DFT results

ordered K0.5Na0.5TlI2 in P2/m, +3% [100] uniaxial strain, lateral dimensions fixed by evGW@r2SCAN -> computed E_g^dir 4.903 eV
ordered CdSe0.5Te0.5 in P-4m2 by DFT (PBEsol) -> computed E_g^dir 0.369 eV
ordered Ga0.75Al0.25As0.5Sb0.5 in Pmm2 by DFT (LDA) (remark: doubtful: the gap is so narrow that the bands may be crossed or inverted) -> computed E_g^dir 0.168 eV
Cd2Pb2SnS5 in R3m, in the Mg2Pb2SnS5 lattice by DFT (r2SCAN) -> computed E_g^dir 0.973 eV
BaSrCdMoO6 in F-43m, in the BaSrZnMoO6 lattice by EV93 -> computed E_g^dir 2.426 eV
In2ZrBr6 in P-3m1 by r2SCAN+rVV10 -> computed E_g^dir 2.646 eV
SrCO3 (strontium carbonate) in R3m, uniaxially strained by -1.5% along [0001] by hybrid DFT (HSE06) -> computed E_g^dir 6.547 eV, strain energy per atom 0.622 meV atom⁻¹, uniaxial tensile stress (negative in compression) -0.700 GPa
rock-salt BaTe in Fm-3m, +0.75% biaxial strain in the (001) plane by hybrid DFT (HSE06) -> computed E_g^dir 2.774 eV
ZrOHI in R-3m by r2SCAN+D3(BJ)-ATM -> computed E_g^dir 2.550 eV
Na2AgCl3 in Immm, +2% biaxial strain in the (001) plane by PBEsol+D3(BJ) -> computed E_g^dir 2.854 eV
Cd2Hg2ZnTe5 in R3m by HSEsol -> computed E_g^dir 0.695 eV, hole effective mass (harmonic mean over directions) 0.140 m0
ordered In0.2Ga0.8P0.2As0.8 in R3m by hybrid DFT (HSE06) -> computed E_g^dir 0.908 eV
MgBiO3 in R-3, (10-10) biaxial strain, ε = -1% by DFT (PBEsol) -> computed E_g^dir 1.122 eV
CdI2-type nickel(IV) oxide by rSCAN -> computed E_g^dir 1.591 eV
CaMg5As4 in P-3m1, -4.5% biaxial strain in (10-10), no Poisson relaxation by optB88-vdW -> computed E_g^dir 1.548 eV
AlOCl (aluminum oxide chloride) in Pmmn by M06-2X -> computed E_g^dir 10.30 eV
Mo3WO12 in Cm, +2.4% biaxial strain in the (001) plane, other dimensions held by vdW-DF -> computed E_g^dir 1.352 eV
rocksalt aluminium nitride, (111) biaxial strain, ε = -1.5% by hybrid DFT (HSE06) -> computed E_g^dir 7.658 eV [experimental value: AlN (F-43m): smallest direct gap = 5.93 eV (film, spectroscopic ellipsometry)]
RbY2TlS4 in P-6m2 by SCAN+rVV10 -> computed E_g^dir 3.165 eV
Be2CdZn2S5 in R3m, (11-20) biaxial strain, ε = +2% by hybrid DFT (HSE06) -> computed E_g^dir 2.952 eV, strain energy per atom 6.991 meV atom⁻¹, average in-plane stress (tensile positive) 2.947 GPa
NaPH2 (sodium phosphanide) in Imm2 by SOGGA -> computed E_g^dir 1.889 eV
Ti2Os3P2 in R3m by hybrid DFT (HSE06) -> computed E_g^dir 0.573 eV
K2SrCd2S4 in C2/m, in the K2SrZn2S4 lattice by hybrid DFT (HSE06) -> computed E_g^dir 2.826 eV
Cs2SrOsO6 in Fm-3m by HSEsol -> computed E_g^dir 2.383 eV
SrSnN2 in I-42d, on the lattice of CaSnN2 by RS-DDH -> computed E_g^dir 2.984 eV
Ba2ZrPbO6 in Fm-3m, +1% uniaxial strain along [111] by PBEsol0 -> computed E_g^dir 4.538 eV
Ba3GeS4O in R3m by PBEsol+U -> computed E_g^dir 2.502 eV [experimental value: Ba3GeS4O (orthorhombic antiperovskite-type, Pca21): band gap = 3.63 eV (powder, diffuse reflectance spectroscopy)]
Cs2LiAlCl6 in Fm-3m, (111) biaxial strain, ε = +1.5% by DFT (PBEsol) -> computed E_g^dir 3.888 eV
As2Se3 in P-3m1, +1.6% biaxial strain in the (0001) plane by rVV10 -> computed E_g^dir 0.215 eV [experimental value: unstrained As2Se3 (phase not stated): smallest direct gap = 2.2 eV (single crystal, optical absorption and photoconduction)]
CdMg2S2Se in R3m by DFT (r2SCAN) -> computed E_g^dir 2.159 eV
CsZnP in P-6m2 by hybrid DFT (HSE06) -> computed E_g^dir 1.530 eV, hole effective mass (harmonic mean over directions) 0.268 m0, polycrystalline shear modulus in the Voigt-Reuss-Hill approximation 24.42 GPa, aggregate Young's modulus Y (VRH) 59.71 GPa, elastic modulus C11 96.37 GPa, elastic modulus C12 26.98 GPa
ordered Sc0.5Ga0.25Al0.25N in P4/mmm by DFT (PBEsol) -> computed E_g^dir 0.716 eV